gadolinium scandate (P3m1) | MACE-MPA-0 (machine-learned potential) (remark: without LO-TO splitting) | top optical phonon 532 cm-1; vs experimental value: GdScO3 (Pnma): highest zone-centre phonon 669 cm⁻¹ (single crystal, polarized Raman scattering at room temperature)
wurtzite SiGe (P63mc), -4.5% uniaxial strain along [11-20] | Tersoff (force field) (remark: without LO-TO splitting) | top optical phonon 471 cm-1; vs experimental value: Si0.5Ge0.5 (diamond-type random alloy, Fd-3m): highest zone-centre phonon 490 cm⁻¹ (film, 300 K, Raman scattering)
Hg4CdSeTe4 (I-4) | DFT (PBEsol) (remark: without LO-TO splitting) | top optical phonon 181 cm-1
Co2Pd3Si10 (I4/mmm) | SevenNet-l3i5 (machine-learned potential) (remark: doubtful: it relaxed to a cell whose proportions differ from the given one's by over 8%; without LO-TO splitting) | top optical phonon 394 cm-1
alpha-tantalum hemicarbide, +1% biaxial strain in the (0001) plane | DFT (PBEsol) (remark: without LO-TO splitting) | top optical phonon 654 cm-1
bismuth(III) sulfide (R-3m), -1.5% biaxial strain in the (0001) plane | PET-MAD-S 1.6+D3(BJ) (machine-learned potential) (remark: without LO-TO splitting) | top optical phonon 282 cm-1
MgSnSi2O7 (C2) | rigid-ion Morse (force field) (remark: without LO-TO splitting) | top optical phonon 1002 cm-1
MgHg2O3 (Cmc21) | MACE-MPA-0 (machine-learned potential) (remark: without LO-TO splitting) | top optical phonon 506 cm-1
HfSeTe, nanosheet, +3% biaxial strain in its plane | DFT (PBEsol) (remark: without LO-TO splitting) | top optical phonon 198 cm-1
CsGeClI2 (P4/mmm) | rev-vdW-DF2 (remark: without LO-TO splitting) | top optical phonon 75 cm-1
Cs2GeSnCl6 (P4/mmm) | DFT (PBEsol) (remark: without LO-TO splitting) | top optical phonon 235 cm-1
BaInBi (P63/mmc) | MACE-MPA-0 (machine-learned potential) (remark: without LO-TO splitting) | top optical phonon 92 cm-1
MgCdSSe (P3m1), +2.4% biaxial strain in the (10-10) plane | DFT (PBE) (remark: without LO-TO splitting) | top optical phonon 285 cm-1
MgSiSb2 (P3m1) | AM05 (remark: without LO-TO splitting) | top optical phonon 352 cm-1
ZnCdCu4Si2Se8 (Pm) | PET-OMat-S+D3(BJ) (machine-learned potential) (remark: without LO-TO splitting) | top optical phonon 417 cm-1
cubic strontium hafnate, at 2 GPa | DFT (PBE) (remark: without LO-TO splitting) | top optical phonon 583 cm-1
Pb2SSe (P4/nmm) | rVV10 (remark: without LO-TO splitting) | top optical phonon 177 cm-1
Hg2AsCl (P3m1), on the lattice of Cd2AsCl | MACE-MPA-0 (machine-learned potential) (remark: without LO-TO splitting) | top optical phonon 186 cm-1
SnPbS2 (P4/mmm) | DFT (PBE) (remark: without LO-TO splitting) | top optical phonon 130 cm-1
AgInAsCl (P3m1), -2% biaxial strain in the (0001) plane | DFT (LDA) (remark: without LO-TO splitting) | top optical phonon 248 cm-1
ScTaCdAs (Pmmn) | PET-OMAD-S (machine-learned potential) (remark: without LO-TO splitting) | top optical phonon 282 cm-1
B6N5P (R32) | GFN1-xTB (tight binding) (remark: without LO-TO splitting) | top optical phonon 1375 cm-1
wurtzite InAs (P63mc) | rSCAN (remark: without LO-TO splitting) | top optical phonon 213 cm-1; vs experimental value: InAs (P63mc): highest zone-centre phonon 217.2 cm⁻¹ (nanostructure, 78 K, Raman scattering)
NaNbS2 (P63/mmc), -2.25% biaxial strain in the (0001) plane | rVV10 (remark: without LO-TO splitting) | top optical phonon 408 cm-1